Within DFT-LDA, MnV2O4 (Fd-3m) is found to have an effective isotropic shear modulus μ of 18.9 GPa, a Young's modulus (isotropic average) of 55.2 GPa and an isotropic Poisson's ratio of 0.457. Within revPBE+D3, TmNi2B2C (I4/mmm) is found to have a heat of formation of -0.5 eV atom⁻¹. Within DFT (r2SCAN), rock-salt BaO (Fm-3m) is found to have a V/N of 22 A^3/atom. Within MS2, C15 HfZn$_2$ (Fd$\bar{3}$m, #227) is found to have a V/N of 16 A^3/atom. In experiments on it, the volume is 16.34 Å³/atom (diffraction). CaZn$_2$P$_2$ (P$\bar{3}$m1, #164) (geometry: r2SCAN) was studied in LC-ωPBE, where its calculated band-gap energy equals 5.7 eV. LaRh (Cmcm, #63) was studied in r²SCANh, where its V/N equals 24 A^3/atom. Within an optimally tuned hybrid with spin-orbit coupling, K$_3$NaSn$_3$Se$_8$ (P4/nbm, #125) (geometry: r2SCAN-rVV10) is found to have a calculated minimum direct energy gap of 3.02 eV. Within vdW-DF2, L12-ordered CrPt$_3$ is found to have an a of 4.055 Å. When CrPt3 (Pm-3m) is measured, a = 3.874 Å (quoted Cr-Cr distance along the cube edge). Within MS2, ScNi2 (Fd-3m) is found to have a V/N of 13 A^3/atom. In experiments on it, the volume is 13.72 Å³/atom (diffraction). Bi2ZnB2O7 (Pba2) (on the r2SCAN structure) was studied in PBEsol-1/2, where its calculated band-gap energy equals 4.3 eV. In experiments on Bi2ZnB2O7 (phase not stated), the band gap is 3.03 eV. Within DFT-LDA, divanadium carbide (Pbcn, #60) is found to have a V/N of 10 A^3/atom. In experiments on it, the volume is 10.99 Å³/atom (diffraction). tetragonal CsPb$_2$Br$_5$ was studied in RPBE, where its V/N equals 43 A^3/atom. Within B3LYP, inverse spinel nickel ferrite (Imma, #74) is found to have a heat of formation of -1.7 eV atom⁻¹. Experimentally, NiFe2O4 (Fd-3m) has a formation enthalpy of -1081.1 kJ/mol. Ca$_5$(BO$_3$)$_3$F (Cm, #8) was studied in DFT (PBE), where its heat of formation equals -3.0 eV atom⁻¹. Within r²SCAN0, PbFeO(BO$_3$) (Pnma, #62) (remark: in its own antiferromagnetic order) is found to have a magnetic moment per atom of 0.0 μ_B/atom. Within DD-r²SCANH with spin-orbit coupling, CdI2-type zirconium diselenide (geometry: r2SCAN-rVV10) is found to have a calculated minimum direct energy gap of 1.68 eV. Experimentally, it has a smallest direct gap of 1.61 eV. manganese phosphorus trisulfide (C2/m, #12) was studied in rev-vdW-DF2 (remark: in its own antiferromagnetic order), where its magnetic moment per atom equals 0.0 μ_B/atom. sodium trititanate (P2$_1$/m, #11) was studied in HSEsol, where its maximum phonon frequency at Γ with the non-analytical term correction equals 995 1/cm. Within r²SCAN+D3, AgVO$_2$(IO$_3$)$_2$ (Pccn, #56) is found to have a V/N of 14 A^3/atom. Within DFT (r2SCAN), Li$_2$SO$_4$·H$_2$O (P2$_1$, #4) (remark: of the electrons alone, at long wavelengths) is found to have a linear birefringence of 0.0309. In the lab, it shows a size of the birefringence of 0.024 (single crystal, at 1064 nm). rocksalt calcium telluride was studied in r²SCANh, where its a equals 6.381 Å. Experiment gives it a = 6.345 Å (rocksalt). Within PBE+D3, B2 cesium iodide is found to have a second-order elastic constant C$_{33}$ of 24.0 GPa, a second-order elastic constant C$_{44}$ of 6.8 GPa and a second-order elastic constant C$_{66}$ of 6.8 GPa. Experimentally, CsI (Pm-3m) has a C44 of 6.29 GPa (CsCl type, single crystal, 298 K, adiabatic). Within DFT (PBE), EuGa2Se4 (Fddd) is found to have a V/N of 27 A^3/atom. Measurements on it find a volume of 26.18 Å³/atom (diffraction). Within LAK, silicon is found to have an incompressibility of 97 GPa. Experiment gives it a bulk modulus of 97.9 GPa (diamond, isothermal).